First-principles data

Calculations on the point defect B$_{i}$[0] in AlCu$_{5}$Ag$_{6}$ (space group Amm2) (simulation box of 36 atoms) with r²SCAN yield a mean density of states in a window of roughly ±0.4 eV centred on E$_{F}$ of 0.290 states/eV per atom. With r2SCAN+SOC, we obtain for PdTaTiHf (space group P4mm) (remark: doubtful: it includes the strain energy of another functional's geometry) an enthalpy of formation of -0.32 eV/atom. Calculations on K4In4As3P (space group P1) with PET-MAD-S 1.6+D3(BJ) (machine-learned potential) yield an enthalpy of formation of -0.58 eV/atom. With r2SCAN+D3(BJ)-ATM+SOC, we obtain for a neutral Se vacancy (next to 2 Pd and 1 Sn) in a sheet of PdSnSe4 (36-atom cell, from the pure elements) (remark: doubtful: it includes the strain energy of another functional's geometry) a defect formation enthalpy ΔH$_{f}$ of 1.28 eV. With HSE, we obtain for HgPbBaO$_{2}$Br$_{2}$ (space group Cm) a computed bandgap of 3.90 eV. Calculations on the point defect Lu$_{Y}$ (site 1 of 2) in hexagonal GaYO$_{3}$ (space group P6$_{3}$cm) (substituted fraction x = 1/6) with HSE yield a computed width of the largest electronic gap close to E$_{F}$ of 4.731 eV and a computed occupied-unoccupied gap of 4.731 eV. Calculations on the point defect Sr$_{In}$ (3-fold site) in In$_{3}$Se$_{4}$ (space group R-3m) (substituted fraction x = 1/12) with r2SCAN+D4 (remark: doubtful) yield a mean density of states in a window of roughly ±0.4 eV centred on E$_{F}$ of 0.177 states/eV per atom. Measurements on GeO2 (P42/mnm) find a volume of 9.26 Å³/atom (diffraction). With GGA-PBEsol, we obtain for α-cristobalite germania a volume of 14.9 A^3/atom. With r²SCAN, we obtain for the point defect V$_{Rb}$[0] in ZnMgRb$_{2}$F$_{6}$ (space group P4/mmm) (simulation box of 30 atoms) an average outward relaxation of the first-neighbor shell around the defect of 0.045 angstrom and a greatest distance moved by any host atom of 0.067 angstrom. With HSE, we obtain for the (11-20) surface of Ga4AlN2P3 (space group R3m) (3.6 Å film) a computed direct band gap of 3.271 eV. Calculations on SnPd$_{4}$Ba$_{2}$Sb$_{3}$ (space group C222) with BEEF-vdW yield a mean density of states in a window of roughly ±0.4 eV centred on E$_{F}$ of 0.531 states/eV per atom. With HSE, we obtain for CoPd4Ni4 (space group I4/mmm) a mean density of states in a window of roughly ±0.4 eV centred on E$_{F}$ of 0.337 states/eV per atom, a spin polarization around the Fermi energy of -33.95 % and a maximum site-projected spin moment of 2.446 μ_B. With GGA-PBEsol, we obtain for the point defect Mo$_{Sr}$ in infinite-layer CuSrO$_{2}$ (substituted fraction x = 1/8) (remark: doubtful: differences from other cells or methods may come from unequal k-meshes, smearings or other settings) a maximum site-projected spin moment of 1.047 μ_B. Calculations on the point defect V$_{Mo}$[0] in filled β-Mn-type Ni$_{2}$Mo$_{3}$N (relative to the pure elements, supercell of 24 atoms) with r²SCAN yield a defect formation enthalpy ΔH$_{f}$ of 2.51 eV. With r²SCAN, we obtain for HgBa$_{2}$PSb(100) (space group P2$_{1}$/m) (thickness t = 7.6 Å) an ionization energy of 3.06 eV. With GGA-PBEsol, we obtain for TiMnRuSn (space group F-43m) a Debye temperature (elastic) of 440.0 K. Calculations on GaCrS$_{3}$ (space group Cmc2$_{1}$) with HSE yield a net spin moment of 0.60 Bohr magnetons per atom. Calculations on Pb$_{3}$SnAu$_{2}$Sr$_{3}$ (space group Cm) with r²SCAN yield an enthalpy of formation of -0.63 eV/atom. Calculations on the point defect Ni$_{Pt}$ in PdPt$_{2}$RhSc$_{4}$ (space group R-3m) (substituted fraction x = 1/8) with r²SCAN yield a mean density of states in a window of roughly ±0.4 eV centred on E$_{F}$ of 0.566 states/eV per atom. With HSE, we obtain for orthorhombic lanthanum disulfide(100) (thickness t = 4.0 Å) (remark: doubtful: the cells may differ in a second way, such as a distortion that only some of them made, so their differences needn't come from the stated change) a computed direct band gap of 4.003 eV. In experiments on undoped BaTiO3 (tetragonal perovskite), the band gap is 3.2 eV (approximate value). With HSE, we obtain for the point defect Sc$_{Ti}$ (site 1 of 2) in hexagonal BTO (space group P6$_{3}$/mmc) (substituted fraction x = 1/6) (remark: doubtful: the cell's symmetry or starting geometry may have kept it from a lower structure) a computed width of the largest electronic gap close to E$_{F}$ of 3.144 eV and a computed occupied-unoccupied gap of 0.000 eV. With r²SCAN, we obtain for the point defect V$_{La}$[0] (site 1 of 3) in Bi$_{2}$La$_{7}$SbN$_{2}$ (space group I4/mmm) (simulation box of 24 atoms) a greatest distance moved by any host atom of 0.216 angstrom. With GGA-PBEsol, we obtain for the point defect Hg$_{In}$ (4-fold site) in In$_{3}$Zn$_{4}$La$_{2}$Mg (space group C222) (substituted fraction x = 1/9) a ΔE$_{sub}$ of 0.17 eV. With SOGGA11, we obtain for the point defect Pt$_{Ni}$ in NiTiP (space group Pnma) (substituted fraction x = 1/8) (remark: doubtful: it includes the strain energy of another functional's geometry) a ΔE$_{sub}$ of 0.05 eV.